{"formula": "layered hexagonal aluminium nitride", "sg": "P6_3/mmc", "case": "[0001] axis strained uniaxially by +2.4%", "xc": "GW (G0W0@PBE)", "calculated Eg^dir [eV]": 4.535, "experiment": "AlN (F-43m): smallest direct gap = 5.93 eV (film, spectroscopic ellipsometry)"}
{"formula": "ordered Ga0.75Al0.25P0.5As0.5", "sg": "Amm2", "xc": "PBEsol+D3", "calculated Eg^dir [eV]": 1.310}
{"formula": "Ge2N2O", "sg": "Cmc2_1", "case": "(100)-plane biaxial strain: +1.2%", "xc": "PBE", "calculated Eg^dir [eV]": 2.543}
{"formula": "trigonal elemental selenium", "sg": "P3_221", "case": "at p = 1 GPa", "xc": "PBE+D3(BJ)", "calculated Eg^dir [eV]": 0.378, "experiment": "Se (P3221) at ambient pressure: smallest direct gap = 1.95 eV (at an unstated temperature)"}
{"formula": "Ga3AlN4", "sg": "Pm", "case": "+2.4% uniaxial strain along [010], other dimensions held", "xc": "PBEsol", "calculated Eg^dir [eV]": 2.205, "experiment": "Ga3AlN4 (alloy, P63mc): band gap = 3.95 eV (film, 106 nm, 300 K, spectroscopic ellipsometry)"}
{"formula": "ordered MnPS1.5Se1.5", "sg": "Cm", "case": "(001)-plane biaxial strain: -1.5%", "xc": "PBE0", "remark": "doubtful: the step to a band edge, which was taken from another method's bands, may not hold here", "calculated Eg^dir [eV]": 3.064}
{"formula": "HfWO5", "sg": "C2", "case": "(100)-plane biaxial strain: +1.2%", "xc": "HSE06@PBE", "calculated Eg^dir [eV]": 4.218}
{"formula": "orthorhombic zinc silicon nitride", "sg": "Pna2_1", "case": "at p = 5 GPa", "xc": "HSE06@PBE", "calculated Eg^dir [eV]": 5.390}